Within DFT (r2SCAN), In4ScAlAs2N4 (P3m1) is found to have a cell volume per atom of 18 A^3/atom.
Ga_In in indium nitride (1 out of 18) was studied in DFT (PBEsol), where its energy of substitution equals -0.9 eV.
GaIn3O6 (Pm) was studied in DFT (PBEsol), where its D_calc equals 6.787 g cm⁻³, its average nearest-neighbor distance equals 2.032 Å, its cell length a equals 5.913 Å, its unit-cell edge length b equals 3.401 Å, its lattice parameter c equals 6.512 Å and its conventional unit cell angle β equals 107.6 degrees.
Zr2TiSnN4Cl4 (Fmm2) was studied in PBE+D3(BJ), where its cell length a equals 6.982 Å, its unit-cell edge length b equals 8.099 Å and its lattice parameter c equals 16.11 Å.
Within DFT (PBEsol), B20 manganese monosilicide (001) (film 4.5 angstroms in thickness) is found to have an average nearest-neighbor distance of 2.336 Å, a distance between the top and bottom atomic planes of the slab of 2.991 Å and a minimum nearest-neighbour distance of 2.305 Å.
Within DFT (r2SCAN), orthorhombic PtNiGe (100) (#59) (film 4.2 angstroms in thickness) is found to have a work function of 4.9 eV.
Within rVV10, monoclinic YSc2In2N5 (100) (#12) (film 9.5 angstroms in thickness) is found to have a work function of 5.3 eV.
Within vdW-DF-cx, V_Al^{×} (site 2 of 4) in trigonal Al4Se3S (#156) (simulation box of 32 atoms) (remark: doubtful: the moment doesn't fit the electron count, so bands are partly filled on this k-mesh) is found to have a net spin magnetic moment per cell of 0.556 μB and a highest spin moment of any atom of 0.051 μB.
HfNb3O8 (Pmmm) was studied in DFT (LDA), where its DOS within ~0.4 eV of E_F equals 0.449 states/eV per atom.
wurtzite gallium phosphide (11-20) (film 9.6 angstroms in thickness) was studied in HSE06@PBE, where its calculated electronic band gap equals 2.3 eV. In the lab, GaP (P63mc) shows a band gap of 2.19 eV (nanostructure, film, 10 K, photoluminescence excitation).
The (100) surface of LiAg3 (I4/mmm) (4.0 Å film) was studied in DFT (LDA) (remark: doubtful: it includes the strain energy of another functional's geometry), where its E_surf equals 1.1 J m-2.
Within DFT (r2SCAN), a neutral As-on-B antisite (site 9 of 9) in B12P6As3BiSb2 (Pm) (24-atom cell) (remark: doubtful: the cell, or its vacuum, may be too small for this result) is found to have a mean outward NN displacement Δr around the defect of 0.334 Å and a largest host-atom relaxation distance of 0.479 Å.
Within DFT (PBEsol), the (11-20) surface of Ga3PAs2 (P3m1) (5.9 Å film) is found to have an E_surf of 0.8 J m-2.
rhombohedral Hf2CH (10-10) (#166) (film 4.7 angstroms in thickness) was studied in DFT (PBEsol), where its work function equals 4.0 eV.
Within HSEsol, monoclinic OsSbSe (001) (#14) (film 11.8 angstroms in thickness) is found to have a work function of 5.0 eV.
Within DFT (LDA), the (11-20) surface of ZnGeN2 (R3m) (8.0 Å film) (remark: doubtful: it includes the strain energy of another functional's geometry) is found to have an E_surf of 1.5 J m-2.